First-principles data

In<sub>5</sub>GaTe<sub>4</sub>Se<sub>2</sub>, two-dimensional (2D) nanosheet; DFT-PBE; calculated bandgap energy: 1.58 eV
(010) orthorhombic ZrP<sub>2</sub> surface (Pnma, no. 62), thickness t = 3.5 Å; RPBE; calculated bandgap energy: 0.00 eV
triclinic Zn<sub>3</sub>CdHg<sub>2</sub>S<sub>6</sub> (P1, no. 1); DFT-PBE; calculated bandgap energy: 0.86 eV
BiAs<sub>2</sub>SbSe<sub>3</sub>Te<sub>3</sub>, two-dimensional (2D) nanosheet; hybrid DFT (HSE06); calculated bandgap energy: 1.01 eV
NaAlGe (P4/nmm), (100) surface, 10.5 Å film; RPBE; calculated bandgap energy: 0.00 eV
monoclinic TiSnS<sub>4</sub> (Cm, no. 8); PBE+D3(BJ); calculated bandgap energy: 0.00 eV
monoclinic HfTiO<sub>4</sub> (P2<sub>1</sub>, no. 4); GLLB-SC; calculated bandgap energy: 4.60 eV; vs lab value: HfTiO4 (orthorhombic, Pbcn): optical gap = 3.42 eV (film, annealed, indirect allowed transition, XPS Hf:Ti 0.38:0.62, optical absorption)
(010) orthorhombic MgZn<sub>2</sub>O<sub>3</sub> surface (Imm2, no. 44), thickness t = 9.7 Å; HSE06@PBE; calculated bandgap energy: 3.49 eV; vs lab value: MgZn2O3 (alloy, P63mc): band gap = 3.99 eV (film, optical transmission)